Computed values

r2SCAN predicts that Hf3CoRh2 (P4/mmm) has a largest spin moment within a sphere of 1.62 μB.
r2SCAN+U gives Ba2NiO6H6 (P2_1/c, No. 14) a largest spin moment within a sphere of 1.71 μB, a mean spin splitting in the top 1 eV of filled states of 0.010 eV, a mean spin splitting in the bottom 1 eV of empty states of 0.020 eV and a best other order less best altermagnet of 0.3 meV per magnetic atom.
r2SCAN gives Ga4V2Sc (I4/mmm, No. 139) a largest spin moment within a sphere of 1.57 μB.
r2SCAN predicts that NiCrSb2 (P-3m1, No. 164) has a largest spin moment within a sphere of 3.46 μB.
r2SCAN+U predicts that VAl2La3O9 (C2/m, No. 12) has a largest spin moment within a sphere of 1.45 μB.
r2SCAN gives MnCu6Zn (C2/m) a largest spin moment within a sphere of 3.84 μB.
r2SCAN+U+rVV10 predicts that FePa6Cl15 (I4/mmm) has a largest spin moment within a sphere of 1.65 μB.
r2SCAN+rVV10 predicts that Cr2VTe6 (C2/m) has a largest spin moment within a sphere of 2.99 μB.
r2SCAN gives Sr2MnS2F2 (P-4m2) a largest spin moment within a sphere of 4.13 μB.
r2SCAN+U+rVV10 predicts that Sn2CrF6 (P-1, No. 2) has a largest spin moment within a sphere of 3.10 μB.
r2SCAN gives AlMnSr2S5 (P1, No. 1) a largest spin moment within a sphere of 3.67 μB and a best other order less best altermagnet of -86 meV per magnetic atom.
r2SCAN predicts that Co2ZrY (Amm2, No. 38) has a largest spin moment within a sphere of 1.24 μB.
r2SCAN+U gives VLi2Br4 (Cmmm, No. 65) a largest spin moment within a sphere of 2.59 μB.
r2SCAN predicts that MnMg4B10 (P6/mmm, No. 191) has a largest spin moment within a sphere of 3.12 μB.
r2SCAN+U predicts that Cr3ScO9 (Cc, No. 9) has a largest spin moment within a sphere of 0.80 μB, a mean spin splitting in the top 1 eV of filled states of 0.017 eV, a mean spin splitting in the bottom 1 eV of empty states of 0.014 eV and a best other order less best altermagnet of 0.9 meV per magnetic atom.
r2SCAN predicts that Sc6ZrSn (P4/mmm) has a largest spin moment within a sphere of 0.38 μB.
r2SCAN gives MnCa2N3 (Cmce, No. 64) a largest spin moment within a sphere of 1.27 μB and a best other order less best altermagnet of -7.6 meV per magnetic atom.
r2SCAN+U predicts that double perovskite WCoBa2O6 has a largest spin moment within a sphere of 2.65 μB. Experiment gives it an ordered moment of 2 μB (cubic double perovskite, rock-salt ordered, powder, for Co, 2 K, neutron diffraction).
r2SCAN+rVV10 gives GdBr2Cl (C2/m, No. 12) a largest spin moment within a sphere of 6.95 μB.
r2SCAN+rVV10 gives MnCaC (P4/nmm, No. 129) a largest spin moment within a sphere of 1.86 μB.
r2SCAN+U gives InFeF6 (R-3, No. 148) a largest spin moment within a sphere of 4.11 μB.
r2SCAN gives MoV4Sb4 (I4/m, No. 87) a largest spin moment within a sphere of 1.45 μB and a best other order less best altermagnet of -60 meV per magnetic atom.
r2SCAN+U predicts that CrNiTl2F6 (I4/mmm, No. 139) has a largest spin moment within a sphere of 3.12 μB.
r2SCAN+U gives NiInTeO6 (P42nm) a largest spin moment within a sphere of 1.21 μB and a best other order less best altermagnet of -14 meV per magnetic atom.
r2SCAN+U gives WMnMg2O6 (P2_1/c, No. 14) a largest spin moment within a sphere of 4.06 μB and a best other order less best altermagnet of -2.6 meV per magnetic atom.
r2SCAN predicts that InTi3Hf2 (Pmc2_1, No. 26) has a largest spin moment within a sphere of 0.84 μB and a best other order less best altermagnet of -2.6 meV per magnetic atom.
r2SCAN+U predicts that NiLa2GeO6 (C2/m, No. 12) has a largest spin moment within a sphere of 1.69 μB.
r2SCAN predicts that post-perovskite IrCaO3 has a largest spin moment within a sphere of 0.41 μB and a best other order less best altermagnet of -25 meV per magnetic atom.
r2SCAN+U gives BaNi2(AsO4)2 (R-3) a largest spin moment within a sphere of 1.71 μB. When it is measured, the ordered moment is 2 μB (for Ni, 4.2 K, neutron diffraction).
r2SCAN gives Al3VTi4 (Pmma, No. 51) a largest spin moment within a sphere of 2.02 μB and a best other order less best altermagnet of -230 meV per magnetic atom.
r2SCAN gives In5RhCe (P4/mmm, No. 123) a largest spin moment within a sphere of 0.96 μB. When it is measured, the ordered moment is 0.54 μB (tetragonal HoCoGa5-type, single crystal, for Ce, 1.5 K, unpolarized single-crystal neutron diffraction).
r2SCAN gives Ru3Y2Si (R-3m, No. 166) a largest spin moment within a sphere of 0.54 μB.